MgNi (P4/mmm) / HISS / mean atomic volume: 13.6 Å3/atom
half-Heusler titanium cobalt antimonide / r2SCAN-L / mean atomic volume: 16.8 Å3/atom
Sr2AgP (R-3m) / TPSSh / mean atomic volume: 33.5 Å3/atom
rhombohedral B4N2PAs (R3m), -1.5% [0001] uniaxial strain / PET-MAD-S 1.6 (machine-learned potential) / mean atomic volume: 9.1 Å3/atom
tetragonal TiPd2 (I4/mmm), -1% [001] uniaxial strain / DFT-PBEsol / mean atomic volume: 14.9 Å3/atom
monoclinic InGaAl4N6 (Cm) / vdW-DF3-opt2 / mean atomic volume: 11.5 Å3/atom
tetragonal CdCo2P2 (I4/mmm), (100)-plane biaxial strain: +1.5% / optB88-vdW / mean atomic volume: 13.9 Å3/atom
trigonal MoSiGe (P3_212) / DFT-HSE06 / mean atomic volume: 14.0 Å3/atom
hexagonal NbWGe (P-62m) / DFT-r2SCAN / mean atomic volume: 16.0 Å3/atom
Pt2CuAl (P4/mmm) / TM / mean atomic volume: 13.6 Å3/atom
trigonal NbMoSe3Te (P3m1) / r2SCAN+rVV10 / mean atomic volume: 22.7 Å3/atom
hexagonal YHg2 (P6/mmm) / r2SCAN-L / mean atomic volume: 24.3 Å3/atom [experimental value: volume 23.23 Å³/atom (diffraction)]
tetragonal MoPdNi2Ge2 (P4mm), -1% [001] uniaxial strain / SevenNet-l3i5 (machine-learned potential) / mean atomic volume: 13.8 Å3/atom
tetragonal TiNb2Rh3 (P4/mmm) / r2SCAN+rVV10 / mean atomic volume: 15.2 Å3/atom
cubic silver tetracyanoborate (P-43m), +0.75% [111] uniaxial strain / DFT (LDA) / mean atomic volume: 17.7 Å3/atom
cubic K4AuCl3 (Pm-3m) / BEEF-vdW / mean atomic volume: 35.6 Å3/atom